Calculated properties

WSTe (C2/m)
functional: r2SCAN
remark: doubtful: it includes the strain energy of another functional's geometry
formation energy: -0.24 eV/atom

Pb₃SeTe₂ (Immm), (001) plane strained biaxially by +1%
functional: r2SCAN
average volume per atom: 33.5 Å3/atom

CdBe2S2Se (C222)
functional: r2SCAN
remark: doubtful
directional harmonic mean hole mass ⟨1/m_h*⟩⁻¹: 0.486 m₀

AlB₆N₄P₃ (R3m)
functional: PBEsol
mean density of states in a window of roughly ±0.4 eV centred on E_F: 0.051 states/eV per atom
isotropic shear modulus μ (Hill approximation): 121.1 GPa
E_VRH: 304.3 GPa
c11: 350.2 GPa
c12: 117.5 GPa
c13: 104.7 GPa

LiFeCl₆ (P1̄)
functional: optPBE-vdW
remark: doubtful: the gap is so narrow that the bands may be crossed or inverted
computed E_g: 0.06 eV

RbNaZn₂P₂ (P3̄m1)
functional: GAM
average volume per atom: 24.0 Å3/atom

AlP (P4₂/mnm)
functional: r²SCANh
computed E_g: 2.65 eV
experiment: AlP (F-43m): band gap = 2.45 eV (300 K, indirect absorption edge)

Cs₂InBiI₆ (R3̄)
functional: HSE06
computed minimum direct energy gap: 1.084 eV

CsCl₃ (R3̄m)
functional: MACE-MPA-0+D3(BJ) (machine-learned potential)
average volume per atom: 48.6 Å3/atom

InGa₄AsBi₄ (R3m)
functional: r2SCAN
average volume per atom: 31.4 Å3/atom

Hg₂Be₃S₅ (R3m)
functional: GW (G0W0@r²SCAN)
computed E_g: 1.96 eV

Sc₂Zn (I4/mmm)
functional: PBEsol
c13: 55.84 GPa
c33: 96.29 GPa
c44: 62.08 GPa
polarization-averaged intraband plasma energy: 2.675 eV
basal-plane Drude plasma energy ħω_p: 2.542 eV
c-axis unscreened plasma energy: 2.925 eV

AgHg2AlS4 (I-42m)
functional: r2SCAN
average volume per atom: 23.5 Å3/atom

CaMgO2 (P4/nmm)
functional: MS2
average volume per atom: 12.7 Å3/atom

PtPdTl (C2/m)
functional: PET-OMat-S (machine-learned potential)
lowest optical-branch frequency at the BZ center (negative for an imaginary mode): 57.13 cm⁻¹

wurtzite ZnO (P6₃mc), (101̄0) plane strained biaxially by -1%
functional: HSE06
average volume per atom: 11.8 Å3/atom
experiment: unstrained ZnO (P63mc): volume = 11.90 Å³/atom (293 K, diffraction)